* Hf2S2TeSe [Pmc21]: MACE-MPA-0 (machine-learned potential) (remark: doubtful: it includes the strain energy of another functional's geometry) formation enthalpy -1.33 eV per atom
* AsGa3N5Sb3 [P3m1, No. 156], at 1 GPa: r2SCAN+D3(BJ) V/N 17.0 A^3/atom
* Ca2I6Mn [P-31m, No. 162], at 0.5 GPa: PBEsol+DMFT largest lasting magnetic moment of any d shell in the paramagnetic regime 4.869 μ_B, maximum instantaneous local moment of a d shell 4.882 μ_B
* InMgO6ScSi [R3, No. 146]: MACE-MPA-0 (machine-learned potential) (remark: without LO-TO splitting) top zone-centre optical mode 678 cm-1
* PdTe [F-43m, No. 216]: LDA density of states within about 0.2 eV of the Fermi energy 0.831 states/eV per atom
* Nb4CrOsB4 [P4/m]: PET-OMat-S (machine-learned potential) (remark: without LO-TO splitting) top zone-centre optical mode 607 cm-1
* parawollastonite-type CdO3Si, +2% uniaxial strain along [010]: HSEsol calculated bandgap energy 4.28 eV; vs measured: unstrained CdO3Si (P21/c): band gap 5.1 eV (powder, 10 K, synchrotron UV-VUV luminescence excitation edge)
* CdPb4Se5 [I4/mmm, No. 139], on the lattice of CdSn4Se5: PBEsol elastic constant C44 13.17 GPa, ν_VRH 0.315, isotropic aggregate VP 3.600 km/s, polycrystalline transverse sound velocity 1.872 km/s, elastic Debye temperature θD 211.7 K
* As2In3Sb [P-3m1, No. 164], -2.4% uniaxial strain along [0001]: r2SCAN+D3(BJ) density of states within about 0.2 eV of the Fermi energy 0.447 states/eV per atom
* MnRu2Sb [Fm-3m, No. 225]: HISS V/N 14.8 A^3/atom
* HgPbSn2Te4 [Imma, No. 74], Imma order with 62% unlike pairs: PBEsol V/N 30.7 A^3/atom
* ordered Ga2S0.5Te2.5 [C2/m, No. 12]: r2SCAN (remark: doubtful: this method may have relaxed the cell to another structure than the given one) density of states within about 0.2 eV of the Fermi energy 0.397 states/eV per atom
* CdPb3SnTe5 [R3m, No. 160]: SCAN electron band mass 0.12 mₑ
* C2Cl4N3P [Cmcm], -3% uniaxial strain along [001]: DD-r2SCANH calculated bandgap energy 6.86 eV
* Ba2Cr4As4N [Pmmm], spins alternating (100) planes: HSE06 calculated bandgap energy 0.00 eV
* AgCo7Ta4 [R-3m, No. 166], -3% uniaxial strain along [1-100], other dimensions held: PBEsol+DMFT largest lasting magnetic moment of any d shell in the paramagnetic regime 0.324 μ_B, maximum instantaneous local moment of a d shell 1.497 μ_B, mass enhancement factor 1.394
* Cu12FeIn3 [P4/mmm, No. 123], +4.5% uniaxial strain along [100]: SevenNet-l3i5 (machine-learned potential) ΔE vs. the undeformed cell 5.166 meV atom⁻¹, applied uniaxial stress (σ > 0 for tension) 2.861 GPa
* Ruddlesden-Popper O4SnSr2 [I4/mmm, No. 139], -1% uniaxial strain along [110]: HSE06 calculated bandgap energy 4.57 eV; vs measured: unstrained O4SnSr2 (Cmce): optical gap 4.6 eV (roughly, at an unstated temperature, by optical absorption)
* AsS [C2/c, No. 15]: LDA (remark: doubtful: it includes the strain energy of another functional's geometry) formation enthalpy -0.14 eV per atom; vs measured: formation enthalpy -31 kJ/mol, or -0.161 eV/atom (β, 298.15 K)
* Ag2SeSrTe [P3m1, No. 156], +3% biaxial strain in the (10-10) plane, other dimensions held: DD-PBE0 calculated minimum direct band gap 0.987 eV
* ordered BaCuP0.5As0.5 [P-6m2, No. 187], +1.5% biaxial strain in the (10-10) plane: SCAN+rVV10 density of states within about 0.2 eV of the Fermi energy 0.119 states/eV per atom
* A15 SiV3 [Pm-3n, No. 223]: TM V/N 12.8 A^3/atom; vs measured: volume 13.24 Å³/atom (diffraction)
* Al3Au7 [C2/m, No. 12]: r2SCAN mean distance between the Au site and its first-shell neighbors 2.993 angstrom
* ZrAuGa [P-6m2]: AM05 (remark: doubtful: it relaxed to a cell whose proportions differ from the given one's by over 8%) V/N 17.8 A^3/atom